Simulation summary

Calculations on a sheet of beta-InSe (P63/mmc) (3 layers) with r²SCAN yield a theoretical smallest direct gap of 1.305 eV. When bulk InSe (P63/mmc) is measured, the band gap is 1.27 eV (300 K, optical absorption).
With r2SCAN+D3(BJ), we obtain for a free-standing 2D crystal of γ-gallium(II) selenide (layer count 1) an ionization potential of 6.06 eV. When GaSe (P-6m2) is measured, the ionisation energy is 5.4 eV (ultraviolet photoemission in ultrahigh vacuum).
Calculations on a neutral Nb vacancy (next to 4 As and 2 P) in TaNb3AsP3 (Pmm2) (32-atom cell) with GGA-PBE yield a density of states within about 0.4 eV of the Fermi level of 0.428 states/eV per atom.
Calculations on CuAu-ordered GaAs$_{0.5}$P$_{0.5}$ with GFN1-xTB (tight binding) yield a shear modulus (Hill average) of 31.86 GPa, a Young's modulus (Hill average) of 81.87 GPa, an energy of mixing from GaAs and GaP in the F-43m structure of -20.49 meV/atom, a Poisson's ratio (Hill average) of 0.285, a longitudinal speed of sound in a polycrystal of 4.911 km/s and a transverse speed of sound in a polycrystal of 2.694 km/s.
Calculations on Ge substituting for As (site 1 of 2) in CdHfAs2O8 (I-4m2) (1 in 6) with GGA-PBEsol yield a net spin moment of the cell of 1 μB and a largest spin moment on one atom of 0.095 μB.
Calculations on a (001)-oriented surface of manganese disulphide (MnS$_{2}$) (No. 205) (10.9-Å-thick slab) with GGA-PBEsol yield a density of states within about 0.2 eV of the Fermi level of 0.760 states/eV per atom, a spin polarisation near the Fermi level of -59.88 % and a largest spin moment on one atom of 2.639 μB.
With GGA-PBE, we obtain for F substituting for O (site 3 of 3) in titania (TiO$_{2}$) (No. 20) (1 in every 24 substituted) a substitution energy of 0.65 eV.
Calculations on half-Heusler TaFeSb(110) surface (No. 216) (18.9-Å-thick slab) with r²SCAN (remark: doubtful) yield a surface energy of 2.24 J/m².
With AM05, we obtain for BaPbBiSbS$_{6}$ (No. 8) a density of states within about 0.4 eV of the Fermi level of 0.275 states/eV per atom.
With EAM (force field), we obtain for TiMg(110) surface (No. 221) (14.1-Å-thick slab) a surface energy of 0.38 J/m².
With HSE06@PBE, we obtain for InGaAlP$_{3}$(11$\bar{2}$0) surface (No. 156) (4.0-Å-thick slab) an electron affinity of 3.42 eV.
With r2SCAN+D3(BJ), we obtain for a free-standing 2D crystal of ordered InTe$_{0.5}$Se$_{0.5}$ (No. 156) (layer count 1) (remark: doubtful) an electron affinity of 4.33 eV.
Calculations on Sb substituting for Sn in CdSnO3 (C2/m) (16.7% Sb) with optB88-vdW yield a theoretical widest gap near the Fermi level of 0.370 eV and a theoretical gap between filled and empty levels of 0.000 eV. As measured, undoped CdSnO3 (Pnma) has an optical gap of 3.0 eV (at an unstated temperature).
With PBEsol+D3, we obtain for Si$_{8}$C$_{7}$N (No. 115) (two solute atoms far from each other) (remark: doubtful: it includes the strain energy of another functional's geometry) an interaction energy of the pair (negative for attraction) of 0.305 eV.
With rev-vdW-DF2, we obtain for rocksalt indium(III) nitride(001) surface (9.3-Å-thick slab) (remark: doubtful) a density of states within about 0.2 eV of the Fermi level of 0.069 states/eV per atom.
Calculations on C54 titanium disilicide(001) surface (8.6-Å-thick slab) with GGA-PBE yield a density of states within about 0.2 eV of the Fermi level of 0.807 states/eV per atom.
With GGA-PBEsol, we obtain for AgGaSeTe(010) surface (No. 9) (8.6-Å-thick slab) an electron affinity of 4.08 eV.
Calculations on Cd3ZnTeSSe2 (Cm) with GGA-PBEsol yield an energy of mixing from Cd3ZnS2Se2 and Cd3ZnTe2Se2 in the Cmm2 structure of 10.57 meV/atom, a hole mass (harmonic mean over directions) of 0.146 m_e, a shear modulus (Hill average) of 17.37 GPa, a Young's modulus (Hill average) of 46.91 GPa and a highest zone-centre vibration of the computed cell of 281.8 cm⁻¹.
Calculations on the neutral B interstitial in elemental iron (Fe) (No. 139) (vs. pure elements, 32 atoms/cell) with GGA-PBE yield a formation energy of 0.52 eV.
Calculations on ScPdZn(100) surface (No. 63) (8.5-Å-thick slab) with GGA-PBEsol yield a surface energy of 1.61 J/m².
With GGA-PBE, we obtain for Si$_{3}$C(11$\bar{2}$0) surface (No. 160) (5.1-Å-thick slab) a mean distance to the nearest neighbour of 1.985 Å, a distance between the film's outermost nuclei of 4.548 Å and a shortest distance between two atoms of 1.812 Å.
Calculations on the (100) surface of In2Al2S5O (C2) (18.1 Å film) with GGA-PBE yield an electron affinity of 4.86 eV.
With GGA-PBE, we obtain for AuCuSn$_{2}$(11$\bar{2}$0) surface (No. 164) (6.5-Å-thick slab) a surface energy of 0.71 J/m².
Calculations on a free-standing 2D crystal of 2H-tungsten disulphide (No. 194) (layer count 1) with rev-vdW-DF2 yield a mean distance to the nearest neighbour of 2.415 Å, a height between the outermost atoms of 3.154 Å and a lattice constant a of 3.168 Å.